| formula | symmetry | method | result | observed |
|---|---|---|---|---|
| RuCa<sub>2</sub>N<sub>2</sub> | C2/m | r2SCAN meta-GGA | worst-axis ρ<sub>0λ</sub> 79.6 ×10⁻¹⁶ Ω m² | - |
| Zn<sub>9</sub>Ni<sub>2</sub>Sc<sub>3</sub> | Immm | r2SCAN meta-GGA | N(E<sub>F</sub>) 0.64 per eV per atom | - |
| AgPd<sub>2</sub>Cr | P4/mmm | r2SCAN meta-GGA | reflectivity (450 nm) 51 %; reflectivity (550 nm) 53 %; reflectivity (633 nm) 61 %; reflectivity (650 nm) 62 % | - |
| CeTiF7 | P21 | HSE06 hybrid DFT | calculated smallest direct band-gap energy E<sub>g</sub>,dir 2.57 eV | - |
| TaHfTe<sub>4</sub> | P2/m | r²SCAN+rVV10 | average imaginary part of the interband relative permittivity (800–2500 nm) 13 | - |
| Ba2YO3F | P4/nmm | r2SCAN meta-GGA | 5p-projected electron count per Ba site in the occupied bands 5.9; mean energy of the filled barium 5p states measured from the valence band edge -10.95 eV; 4d-projected electron count per Y site in the occupied bands 1.4; mean energy of the filled yttrium 4d states measured from the valence band edge -1.70 eV; 2p-projected electron count per O site in the occupied bands 5.2; mean energy of the filled oxygen 2p states measured from the valence band edge -0.96 eV | - |
| Ag<sub>6</sub>Br<sub>5</sub>Cl | P3m1 | r²SCAN+rVV10 | m<sub>n</sub>* parallel to the (001) plane 0.32 m0; effective electron mass in the c direction 0.27 m0 | - |
| RhNiBa<sub>6</sub> | R-3 | r2SCAN meta-GGA | magnetization M 0.13 μB/atom | - |
| ordered Ba<sub>0.5</sub>Sr<sub>0.5</sub>ZnGe | P-3m1 | r2SCAN meta-GGA | absolute value of the nuclear quadrupole coupling constant of strontium 6.00 MHz; highest nuclear quadrupole resonance frequency of strontium 1.00 MHz; Zn-site V<sub>zz</sub> 10.8 ×10²¹ V/m²; EFG asymmetry parameter η at the Zn site 0.00; absolute value of the nuclear quadrupole coupling constant of zinc 31.7 MHz; highest nuclear quadrupole resonance frequency of zinc 9.52 MHz | - |
| PtNiCuO<sub>4</sub> | Imma | r²SCAN+U | magnetization M 0.14 μB/atom | - |
| V<sub>2</sub>PtSe<sub>7</sub> | C2/m | r²SCAN+rVV10 | atomic volume 20.7 Å³/atom | - |
| AlFe | Cm | r2SCAN meta-GGA | highest spin moment in any atom-centred sphere 2.71 μB | AlFe (Pm-3m): ordered moment = 0 μB (for Fe) |
| NiY<sub>2</sub>Te | R3m | r²SCAN+rVV10 | minimum Y–Ni interatomic distance 2.74 Å; minimum Y–Te interatomic distance 3.15 Å | - |
| Pd<sub>2</sub>Ni<sub>2</sub>TiHf<sub>2</sub>As<sub>4</sub> | Pm | r2SCAN meta-GGA | 4d-projected electron count per Pd site in the occupied bands 9.1; band center ε_4d − E<sub>F</sub> of occupied Pd states -4.14 eV; 4s-projected electron count per As site in the occupied bands 1.6; band center ε_4s − E<sub>F</sub> of occupied As states -12.19 eV; 4p-projected electron count per As site in the occupied bands 3.8; band center ε_4p − E<sub>F</sub> of occupied As states -4.35 eV | - |
| Sc<sub>4</sub>CBiSb | Cmcm | r2SCAN meta-GGA | site-projected magnetic moment of C -0.05 μB | - |
| TiPN<sub>3</sub> | Amm2 | r²SCAN shifted to the HSE06 gap | refractive index for 589 nm light polarised parallel to the a-axis 2.90; refractive index along the b axis at 589 nm 2.81; refractive index along the c axis at 589 nm 2.35 | - |
| Rh<sub>2</sub>Hf<sub>2</sub>La | I4/mmm | r2SCAN meta-GGA | 4d-projected electron count per Rh site in the occupied bands 8.3; band center ε_4d − E<sub>F</sub> of occupied Rh states -3.00 eV | - |
| Ga<sub>5</sub>La<sub>3</sub>O<sub>12</sub> | Ia-3d | r2SCAN meta-GGA | linear pressure coefficient of E<sub>g</sub> 36.4 meV/GPa; calculated band gap volume deformation potential -5.86 eV; calculated logarithmic volume derivative of the minimum direct bandgap -5.86 eV; bulk modulus (K) 161 GPa | - |
| Pu<sub>2</sub>ClF<sub>6</sub> | Immm | HSE06 hybrid DFT | calculated E<sub>gap</sub> 0.28 eV | - |
| GaCuLa | C2/m | r2SCAN meta-GGA | elastic modulus c<sub>46</sub> 9.8 GPa | - |
| Zn<sub>2</sub>FeP<sub>2</sub>O<sub>8</sub> | P-1 | r²SCAN+U | Zn-site V<sub>zz</sub> -2.32 ×10²¹ V/m²; EFG asymmetry parameter η at the Zn site 0.12; absolute value of the nuclear quadrupole coupling constant of zinc 6.84 MHz; highest nuclear quadrupole resonance frequency of zinc 2.05 MHz; Fe-site V<sub>zz</sub> 20.9 ×10²¹ V/m²; EFG asymmetry parameter η at the Fe site 0.04 | - |
| YSc5In2 | Pbam | r2SCAN meta-GGA | 4d-projected electron count per Y site in the occupied bands 2.3; band center ε_4d − E<sub>F</sub> of occupied Y states -1.36 eV; 3d-projected electron count per Sc site in the occupied bands 1.8; band center ε_3d − E<sub>F</sub> of occupied Sc states -1.02 eV; 5s-projected electron count per In site in the occupied bands 1.2; band center ε_5s − E<sub>F</sub> of occupied In states -5.85 eV | - |
| CoRh3Sb4 | Pm | r2SCAN meta-GGA | average Bader volume of Co 12.9 Å^3; average Bader volume of Rh 17.9 Å^3; average Bader volume of Sb 20.6 Å^3 | - |
| Nb2W3Mo2 | R-3m | r2SCAN meta-GGA | CIELAB lightness L* 80; a* value 2; b* coordinate in CIELAB colour space 2; CIELAB chroma 2 | - |